First-principles data

HSE06 run on PdAu₂InSb (#156) finished: heat of formation = -0.21 eV per atom
MACE-MPA-0 (machine-learned potential) run on Zr4C5 (I4/m) finished: arithmetic mean of the Voigt and Reuss shear moduli = 93.27 GPa, Hill-averaged Young's modulus = 237.0 GPa, elastic tensor component C11 = 276.9 GPa, elastic tensor component C12 = 89.79 GPa, elastic tensor component C13 = 124.0 GPa, elastic tensor component C33 = 332.7 GPa
WC run on Au₂Ag₂In₃Sn₅ (#42) finished: density of states N(E) averaged over approximately EF ± 0.4 eV = 0.400 states/eV per atom
LDA run on Cd₂MnS₃ (#186) (remark: not the ground state) finished: calculated energy band gap = 0.15 eV
HSE06 run on BaAgGa (#129) finished: heat of formation = -0.28 eV per atom
PBEsol run on CoSb3 (Im-3), at 1 GPa finished: volume per atom = 22.4 A^3/atom [experiment: CoSb3 (Im-3) at ambient pressure: volume = 23.05 Å³/atom (diffraction)]
PBEsol run on MnAl5 (P-62m) (remark: without LO-TO splitting) finished: highest Γ-point phonon frequency = 422 cm^-1
PET-MAD-S 1.6 (machine-learned potential) run on InBN₂ (#115), -1.5% (110) biaxial strain finished: isotropic average of the lattice thermal conductivity tensor at room temperature = 32.14 W/(m·K), phonon thermal conductivity perpendicular to the c-axis at room temperature = 33.55 W/(m·K), lattice thermal conductivity in the c direction at room temperature = 29.34 W/(m·K), mean phonon thermal conductivity κph at room temperature, excluding phonon-isotope scattering = 32.36 W/(m·K)
PBEsol run on barium aluminum tantalate (Ba₂AlTaO₆) (#225), at 4 gigapascals (remark: without LO-TO splitting) finished: highest Γ-point phonon frequency = 807 cm^-1
PBEsol run on Y₂W₂Se₉ (#2) finished: calculated minimum vertical band gap = 0.363 eV
HSE06 run on Ba₂TiS₂Se₂ (#139), in the unit cell of Ba₂HfS₂Se₂ finished: calculated minimum vertical band gap = 0.689 eV
PBEsol run on TiMoSiC₃ (#156) finished: lowest zone-center optical phonon frequency (negative if imaginary) = 69.32 cm^-1
PET-MAD-S 1.6 (machine-learned potential) run on HfZr₄Zn (#123) finished: heat of formation = -0.08 eV per atom
PET-MAD-S 1.6 (machine-learned potential) run on Na3HgF6 (R3) finished: lowest zone-center optical phonon frequency (negative if imaginary) = 106.7 cm^-1
r²SCAN run on HgZn₃STe₃ (#160), in the unit cell of HgCd₃STe₃ finished: lowest zone-center optical phonon frequency (negative if imaginary) = -31.45 cm^-1
GFN1-xTB (tight binding) run on ordered Si₀.₅Sn₀.₅ (#186), -0.5% (0001) biaxial strain finished: volume per atom = 27.4 A^3/atom